1. orthorhombic Sc3AlC (Cmmm), in the Sc3AlO lattice: HSE06 calculated band gap 0.00 eV
2. MgHgZn2S4 (P-4m2): r²SCAN calculated band gap 1.76 eV
3. delafossite ScCuO2 (R-3m), -1.2% uniaxial strain along [0001]: HSE06 calculated band gap 3.62 eV [measured: unstrained ScCuO2 (3-layer polytype, R-3m): optical gap 3.88 eV (powder, UV-vis absorption spectra)]
4. monoclinic Al5P3As2 (Cm), pressure: 2 GPa: r²SCAN calculated band gap 1.75 eV
5. monoclinic InAl3As2SbP (Pm): WC calculated band gap 0.49 eV
6. monoclinic In2HgTe2 (P2_1/m): HSE06 calculated band gap 0.00 eV
7. orthorhombic Al2NP (Pmc2_1), uniaxially strained by -4.5% along [010]: B3LYP calculated band gap 2.27 eV
8. tetragonal RhCoP (P4/nmm): SOGGA calculated band gap 0.00 eV